DFT results

Compound  Symmetry  Method  Remark  Result  experiment
Fe2SbF3  C2  r²SCAN+U  -  largest atomic moment 3.30 μB; magnetisation 0.00 T; lead of parallel spins over the best other order -66 meV per magnetic atom  -
BaCoO3  Pm-3m  r²SCAN  -  largest atomic moment 2.44 μB; magnetisation 0.65 T; size of the spin polarisation at Fermi level 55 %  BaCoO3 (hexagonal, chains of face-sharing CoO6 octahedra, P63/mmc): ordered moment 0.53 μB (for Co, neutron powder diffraction)
CsV2F7  P2/c  r²SCAN+U  the magnetic order is undecided  largest atomic moment 1.51 μB; magnetisation 0.30 T; lead of parallel spins over the best other order 0.0 meV per magnetic atom  -
CaNi2AlO6  C2  r²SCAN+rVV10  the magnetic order is undecided  largest atomic moment 0.81 μB; magnetisation 0.10 T; lead of parallel spins over the best other order 0.0 meV per magnetic atom  -
GdOBr  R-3m  r²SCAN+rVV10  -  largest atomic moment 6.86 μB; magnetisation 0.00 T; lead of parallel spins over the best other order -4 meV per magnetic atom  -
Y2CuTiO6  P-6m2  r²SCAN+U  the magnetic order is undecided  largest atomic moment 0.73 μB; magnetisation 0.11 T; size of the spin polarisation at Fermi level 34 %; lead of parallel spins over the best other order 0.0 meV per magnetic atom  -
EuBr3  Cmcm  r²SCAN  -  largest atomic moment 6.37 μB; magnetisation 0.56 T; size of the spin polarisation at Fermi level 83 %; lead of parallel spins over the best other order 1 meV per magnetic atom  -
EuPO2N  Cmc2_1  r²SCAN+rVV10  -  largest atomic moment 6.78 μB; magnetisation 1.21 T; lead of parallel spins over the best other order 3 meV per magnetic atom  -
KMn2Se2  Fmmm  r²SCAN  -  largest atomic moment 3.77 μB; magnetisation 0.00 T; size of the spin polarisation at Fermi level 0.0 %; lead of parallel spins over the best other order -149.3 meV per magnetic atom  -
CuBF5  P2_1  r²SCAN  -  largest atomic moment 0.73 μB; magnetisation 0.00 T; lead of parallel spins over the best other order -33.5 meV per magnetic atom  -
Ca2FeO4  Cmce  r²SCAN  the magnetic order is undecided  largest atomic moment 3.03 μB; magnetisation 0.53 T; size of the spin polarisation at Fermi level 32 %; lead of parallel spins over the best other order 1 meV per magnetic atom  -
CoZn  Fd-3m  r²SCAN  -  largest atomic moment 1.82 μB; magnetisation 0.00 T; size of the spin polarisation at Fermi level 0.0 %; lead of parallel spins over the best other order -20 meV per magnetic atom  -
TlMnCrCl6  F-43m  r²SCAN  -  largest atomic moment 4.34 μB; magnetisation 0.41 T; lead of parallel spins over the best other order 24.9 meV per magnetic atom  -
Ti2Fe2Co2InSn  R-3m  r²SCAN  -  largest atomic moment 2.12 μB; lead of parallel spins over the best other order -59.5 meV per magnetic atom  -
NaZr2TiF11  C2/m  r²SCAN  -  largest atomic moment 1.32 μB  -
FeMoF6  R-3  r²SCAN  -  largest atomic moment 3.87 μB; magnetisation 0.22 T  -
Yb-124 (Ba2YbCu4O8)  -  r²SCAN  -  largest atomic moment 0.87 μB; magnetisation 0.00 T; size of the spin polarisation at Fermi level 0.0 %; lead of parallel spins over the best other order -26 meV per magnetic atom  -
CsCo2ClF5  Ima2  r²SCAN  -  largest atomic moment 2.90 μB; magnetisation 0.01 T; size of the spin polarisation at Fermi level 2 %; lead of parallel spins over the best other order -53 meV per magnetic atom  -
WFe2  P63/mmc  GGA-PBE  -  largest atomic moment 1.15 μB; magnetisation 0.36 T; size of the spin polarisation at Fermi level 35 %  -
MnSnF6  Fm-3m  r²SCAN  -  largest atomic moment 4.22 μB; magnetisation 0.00 T; lead of parallel spins over the best other order -12.7 meV per magnetic atom  -
V11Pt5  P-4m2  GGA-PBE  -  largest atomic moment 0.19 μB; magnetisation 0.00 T; size of the spin polarisation at Fermi level 0.0 %; lead of parallel spins over the best other order 0.0 meV per magnetic atom  -
MnCoRhIr  P4/mmm  r²SCAN  -  largest atomic moment 3.53 μB; magnetisation 0.09 T; size of the spin polarisation at Fermi level 63 %; lead of parallel spins over the best other order -125.9 meV per magnetic atom  -
Ba3Fe4MoO12  C2  r²SCAN+U  -  largest atomic moment 3.65 μB; magnetisation 0.00 T; lead of parallel spins over the best other order -316 meV per magnetic atom  -
Sr2CoO2(BO3)  P1  r²SCAN+U  -  largest atomic moment 2.94 μB  -